First-principles data

[LDA] Au2SbTe (Cm): calculated bandgap energy = 0.0 eV
[HSE06] Mg2Si2P3Bi (C2): calculated bandgap energy = 1.4 eV
[GW (G0W0 from r²SCAN)] BaAs2O4 (R-3m) (remark: doubtful: differences from other cells or methods may come from unequal k-meshes, smearings or other settings): calculated bandgap energy = 3.2 eV
[HISS] Zn2Hg4Se5Te (P3m1): calculated bandgap energy = 0.2 eV
[vdW-DF3-opt1] ordered Cd0.5Hg0.5S0.25Te0.75 (P3m1): calculated bandgap energy = 0.0 eV
[DD-RSH-CAM] La2O2Se (I4/mmm), -1% biaxial strain in the (001) plane: calculated bandgap energy = 3.9 eV
[HISS] NiB (Cmcm), -1.5% uniaxial strain along [010]: calculated bandgap energy = 0.0 eV; vs experimental value: unstrained NiB (Cmcm): band gap = 0 eV (metallic, no gap)
[DSH] ordered Mg0.5Zn0.5Ge0.5Si0.5P2 (I-4): calculated bandgap energy = 2.2 eV
[LDA] AuNiIn (F-43m), on the lattice of AuAgIn: calculated bandgap energy = 0.0 eV
[SOGGA11] ScZr3C (Pm-3m), on the lattice of ScZr3O: calculated bandgap energy = 0.0 eV
[LDA] Bi2OS2 (P4/nmm), +6.75% shear strain between [001] and [100]: calculated bandgap energy = 0.7 eV; vs experimental value: unstrained Bi2OS2 (tetragonal layered, CeOBiS2 type, P4/nmm): band gap = 0.99 eV (powder, diffuse reflectance)
[HISS+SOC] Sc2CF2 (P-3m1): calculated bandgap energy = 2.3 eV
[r²SCAN] ordered W0.4Mo0.6N (P-6m2): calculated bandgap energy = 0.0 eV
[r²SCAN] NiAgAl2 (Fm-3m): calculated bandgap energy = 0.0 eV
[HSE06] chalcopyrite MgGeAs2: calculated bandgap energy = 1.5 eV
[MS1] ordered In0.25Ga0.75P0.25Sb0.5As0.25 (Pmm2), -3% uniaxial strain along [001], other dimensions held: calculated bandgap energy = 0.2 eV
[AM05] TiMo2 (Cmmm): calculated bandgap energy = 0.0 eV
[r²SCAN+rVV10] Sn2TiS3Se3 (P3m1): calculated bandgap energy = 0.5 eV
[HSE06] Cd3PClI2 (Pm): calculated bandgap energy = 2.0 eV
[HSE12s] VS2 (P42/mnm): calculated bandgap energy = 0.0 eV
[MVS] rock-salt RbCl (Fm-3m): calculated bandgap energy = 6.2 eV; vs experimental value: band gap = 8.2 eV (rocksalt, 80 K, direct, Γ15(3/2)-Γ1 interband threshold, optical absorption)
[HSE06] ZnSe (P3m1), +2% biaxial strain in the (0001) plane: calculated bandgap energy = 2.2 eV; vs experimental value: unstrained ZnSe (phase not stated): band gap = 2.7 eV (300 K, direct; zincblende and wurtzite not distinguished)
[HSE06] CsInCl3 (Fm-3m): calculated bandgap energy = 2.0 eV; vs experimental value: CsInCl3 (charge-ordered distorted double perovskite, I4/m): optical gap = 2.9 eV (300 K, optical absorbance in diamond anvil cell)
[PBEsol] MgSiN2 (Cm): calculated bandgap energy = 2.4 eV; vs experimental value: MgSiN2 (Pna21): band gap = 5.6 eV (X-ray emission and absorption)